Calculated properties

compound, space group, case, experimental value, functional, remark, result
monoclinic FePS₃, "C2/m, #12", "(001) biaxial strain, ε = +2.25%", "unstrained FePS3 (monoclinic layered, C2/m): ordered moment 4.52 μB (single crystal, for Fe, 2 K, single-crystal neutron diffraction)", DFT (LDA), -, largest atomic spin magnetic moment 3.522 μ_B
Mn2Bi3O7, Cmc21, -, -, DFT-r2SCAN, -, largest atomic spin magnetic moment 4.200 μ_B
monoclinic FeHO₂, "C2/c, #15", -, "FeHO2 (α (goethite), Pnma): ordered moment 4 μB (for Fe)", DFT (LDA), -, largest atomic spin magnetic moment 3.817 μ_B
cubic perovskite EuO₃Ti, -, "(110) biaxial strain, ε = -2.4%", -, DFT-PBEsol, -, largest atomic spin magnetic moment 6.486 μ_B; energy relative to the unstrained structure 16.53 meV per atom; mean in-plane stress σ_∥ (positive = tensile) -9.481 GPa
monoclinic F₇Fe₃Li, "C2/c, #15", -, -, DFT-r2SCAN, -, largest atomic spin magnetic moment 3.710 μ_B
Bi2RuGaO6, P4/mmm, at 8 GPa, -, HSEsol, -, largest atomic spin magnetic moment 0.723 μ_B
orthorhombic Fe₂LaO₅Sr, "Pmc2₁, #26", -, -, PBE+U, -, largest atomic spin magnetic moment 4.200 μ_B
EuPd2Sn2, P4/nmm, -, -, PBE+U, -, largest atomic spin magnetic moment 6.730 μ_B
tetragonal NiPt₆Si, "P4/mmm, #123", -, -, WC, doubtful, largest atomic spin magnetic moment 0.443 μ_B
RbNiCl3, P63/mmc, -, "ordered moment 1.2 μB (for Ni, neutron diffraction)", LAK, -, largest atomic spin magnetic moment 1.617 μ_B
rhombohedral Cd₃Pr, "R3̄m, #166", "(0001) biaxial strain, ε = +1%", -, DFT (LDA), -, largest atomic spin magnetic moment 2.218 μ_B
NiWO4, Cmmm, spins alternating (110) planes, "NiWO4 (P2/c): ordered moment 2.25 μB (single crystal, for Ni, single-crystal neutron diffraction)", rev-vdW-DF2, -, largest atomic spin magnetic moment 1.248 μ_B; ΔE relative to the ferromagnetic (FM) start -34.20 meV per Ni atom